DFT results

Q: What does HSE06 give for Ca5Sb2Si [R-3m, No. 166]?
A: The theoretical smallest direct gap is 1.63 eV.

Task: estimate the HSEsol result for sulvanite-type Cu3NbS4.
Answer: magnetization M 0.0 μB/atom

Task: estimate the r2SCAN+U+rVV10 result for Cl6Mn2Ni [Pnnm, No. 58].
Answer: V/N 21 Å³ per atom

Q: What does r2SCAN+U give for CaLi2O4Si [I-42m, No. 121]?
A: The theoretical band gap Eg is 6.2 eV.

Q: What does GGA-PBE give for BIrOs5Ta2 [P4/nmm, No. 129]?
A: The formation energy is -0.3 eV/atom.

Q: What does r²SCAN give for CsPPt [P2_1/c, No. 14]?
A: The V/N is 28 Å³ per atom.

Task: estimate the GGA-PBE result for SbY3 [Pm-3m, No. 221].
Answer: formation energy -0.5 eV/atom

Task: estimate the r2SCAN+rVV10 result for cubic antiperovskite Ba3OSn.
Answer: formation energy -1.7 eV/atom

Task: estimate the r²SCAN result for Fe2O6TcZn [R3, No. 146].
Answer: theoretical band gap Eg 1.0 eV

Task: estimate the r2SCANh result for YAc2O4(N3) [Cmmm].
Answer: magnetization M 0.0 μB/atom

Q: What does r2SCAN+rVV10 give for B3AsO6 [P31m]?
A: The formation energy is -2.0 eV/atom.

Task: estimate the HSE06 result for Cs3Bi2Br9 [Cm].
Answer: theoretical band gap Eg 3.5 eV
In the lab, Cs3Bi2Br9 (P-3m1) shows an optical gap of 2.66 eV (powder, diffuse reflectance).

Task: estimate the HSE06 result for SrO [P63/mmc].
Answer: theoretical smallest direct gap 4.54 eV, mass density 5.10 g/cc and energy relative to competing phases 94 meV per atom
Experiment gives SrO (NaCl type, Fm-3m) a smallest direct gap of 5.79 eV (single crystal, 2 K, direct gap at X point). Experiment gives SrO (cubic, Fm-3m) a density of 5.05 g/cm³.

Q: What does r²SCAN give for LiBePO4 [I-4]?
A: The mass density is 2.70 g/cc, the energy relative to competing phases is 12 meV per atom and the crystal binding energy relative to isolated atoms is 5.56 eV/atom.

Q: What does r2SCAN+rVV10 give for I4LuS4Y3 [Cmm2, No. 35]?
A: The formation energy is -2.1 eV/atom.

Task: estimate the HSE06 result for Cl6PdRe [P-31c, No. 163].
Answer: electronic band gap at the HSE06 level 2.59 eV